Simulation summary

Within WC, CaPtBi2 in P-6m2 is found to have a DOS within ~0.4 eV of EF of 0.564 states/eV per atom.
hexagonal Ir1 Pb1 in P63/mmc was studied in HISS, where its DOS within ~0.4 eV of EF equals 0.322 states/eV per atom.
Hf3NbAl2 in C2/m was studied in r²SCAN-L, where its DOS within ~0.4 eV of EF equals 0.798 states/eV per atom.
orthorhombic Mg3 N3 W1 in Cmcm was studied in PBEsol, where its DOS within ~0.4 eV of EF equals 0.094 states/eV per atom, its modulus of rigidity (Hill average) equals 90.52 GPa, its aggregate Young's modulus Y (VRH) equals 223.8 GPa, its Poisson's ratio from the Hill-averaged bulk and shear moduli equals 0.236, its speed of sound (longitudinal, polycrystalline) equals 6.508 km s⁻¹ and its polycrystalline transverse sound velocity equals 3.823 km s⁻¹.
Within OFR2, tetragonal V2 W1 in I41/amd is found to have a DOS within ~0.4 eV of EF of 0.635 states/eV per atom.
Within LDA, TiTa2V3N6 in P3m1 (on the lattice of TiTa2Nb3N6) is found to have a DOS within ~0.4 eV of EF of 0.426 states/eV per atom and a maximum local spin moment of 0.000 μB.
K4Pb2Bi3Sb in Cm was studied in PBEsol, where its DOS within ~0.4 eV of EF equals 0.537 states/eV per atom, its ω_max(Γ) of the simulation cell equals 140.6 cm^-1 and its enthalpy of mixing ΔH_mix from the Ibam end members K2PbSb2 and K2PbBi2 equals 0.514 meV per atom.
orthorhombic ordered WIn0.5Ga0.5O4 in Imm2 (at 1.5 GPa) was studied in HSE12, where its DOS within ~0.4 eV of EF equals 0.206 states/eV per atom.
Within PBEsol, trigonal C1 Mo1 N1 Ti1 in P31m is found to have a DOS within ~0.4 eV of EF of 0.460 states/eV per atom, a modulus of rigidity (Hill average) of 123.6 GPa, an aggregate Young's modulus Y (VRH) of 321.9 GPa, an elastic tensor component C11 of 417.9 GPa, an elastic tensor component C12 of 226.2 GPa and an elastic tensor component C13 of 148.5 GPa.
trigonal Mo2 O8 W1 in P-3m1 was studied in LDA, where its DOS within ~0.4 eV of EF equals 0.275 states/eV per atom.
monoclinic ordered Hf0.25Zr0.75Ta0.5Nb0.5Ge in C2 was studied in r2SCAN, where its DOS within ~0.4 eV of EF equals 0.475 states/eV per atom, its ω_max(Γ) of the simulation cell equals 274.0 cm^-1 and its enthalpy of mixing ΔH_mix from the Immm end members Zr2TaNbGe2 and Hf2TaNbGe2 equals 0.691 meV per atom.
Within PBEsol+SOC, B1-molybdenum mononitride in Fm-3m is found to have a DOS within ~0.4 eV of EF of 0.791 states/eV per atom.
Within PBEsol+SOC, hexagonal As2 Fe3 Ni3 Sb1 in P-62m (remark: not the ground state) is found to have a DOS within ~0.4 eV of EF of 0.908 states/eV per atom, a maximum local spin moment of 2.406 μB and a maximum magnitude of the site-projected orbital moment of 0.087 μB.
Within r2SCAN, tetragonal Al2 C1 Te1 in P-4m2 is found to have a DOS within ~0.4 eV of EF of 0.166 states/eV per atom and an ω_max(Γ) of the simulation cell of 630.6 cm^-1.
Within PBEsol, orthorhombic Pt1 Si1 V1 in Pnma (remark: not the ground state) is found to have a DOS within ~0.4 eV of EF of 0.725 states/eV per atom, a spin polarization near EF of 29.03 % and a maximum local spin moment of 0.802 μB.
Zr2Pd2LiAg in Amm2 was studied in SG4, where its DOS within ~0.4 eV of EF equals 0.564 states/eV per atom.
tetragonal Cu1 Ni2 Sn1 in P4/mmm was studied in rVV10, where its DOS within ~0.4 eV of EF equals 0.506 states/eV per atom.
Within PBEsol, In3Te2 in C2/m is found to have a DOS within ~0.4 eV of EF of 0.345 states/eV per atom.
Within r2SCAN, LaCo4Ga in Cmmm is found to have a DOS within ~0.4 eV of EF of 0.825 states/eV per atom, a spin polarization near EF of -33.84 %, an ω_max(Γ) of the simulation cell of 263.4 cm^-1 and a maximum local spin moment of 1.824 μB. When LaCo4Ga (alloy, P6/mmm) is measured, the ordered moment is 1.2 μB (for Co, 293 K, neutron powder diffraction).
Within PBEsol+U, orthorhombic Sc1 Zn2 in Imma (on the lattice of TmZn2) is found to have a DOS within ~0.4 eV of EF of 0.755 states/eV per atom.
Within SCAN+rVV10, tetragonal As1 S3 Sc4 in I4/mmm is found to have a DOS within ~0.4 eV of EF of 0.457 states/eV per atom.
Within PBEsol, tetragonal ordered Au2AgZn0.5Cd0.5 in I4/mmm is found to have a DOS within ~0.4 eV of EF of 0.287 states/eV per atom, a modulus of rigidity (Hill average) of 26.00 GPa, an aggregate Young's modulus Y (VRH) of 73.38 GPa, an ω_max(Γ) of the simulation cell of 165.7 cm^-1, a Poisson's ratio from the Hill-averaged bulk and shear moduli of 0.411 and a speed of sound (longitudinal, polycrystalline) of 3.432 km s⁻¹.
Within MS-B86bl, hexagonal Al1 B8 Cd3 in P6/mmm is found to have a DOS within ~0.4 eV of EF of 0.216 states/eV per atom.
monoclinic As1 Bi1 La3 Sb1 in C2/c (at 1 GPa) was studied in LDA, where its DOS within ~0.4 eV of EF equals 0.209 states/eV per atom.
Within PBEsol, Mg3Pt2Au in P4/mmm is found to have a DOS within ~0.4 eV of EF of 0.251 states/eV per atom.
Within HSE06, W2SiC in Imm2 is found to have a DOS within ~0.4 eV of EF of 0.213 states/eV per atom, an ω_max(Γ) of the simulation cell of 623.1 cm^-1 and an enthalpy of mixing ΔH_mix from the P-6m2 end members WC and WSi of 448.2 meV per atom.
Within rev-vdW-DF2, tetragonal Ba3 Lu2 O7 in I4/mmm (at 12 GPa) is found to have a DOS within ~0.4 eV of EF of 0.711 states/eV per atom.
monoclinic Ag1 Ga1 Sr1 Zn1 in Cm was studied in HSE06, where its DOS within ~0.4 eV of EF equals 0.385 states/eV per atom.
Within BEEF-vdW, rhombohedral Al1 Nb1 Ta1 V3 in R3m is found to have a DOS within ~0.4 eV of EF of 1.130 states/eV per atom and an enthalpy of mixing ΔH_mix from the R-3m end members Nb2V3Al and Ta2V3Al of 0.505 meV per atom.
Within rMS-RPBEl, tetragonal Nb3 Si2 in P4/mbm is found to have a DOS within ~0.4 eV of EF of 0.564 states/eV per atom.
monoclinic Ge1 Mo1 O2 in C2/m (on the lattice of MoSnO2) was studied in LDA+SOC, where its DOS within ~0.4 eV of EF equals 0.611 states/eV per atom, its maximum local spin moment equals 1.276 μB and its maximum magnitude of the site-projected orbital moment equals 0.051 μB.
Within WC, LaYCoNiSe6 in R3 is found to have a DOS within ~0.4 eV of EF of 0.658 states/eV per atom.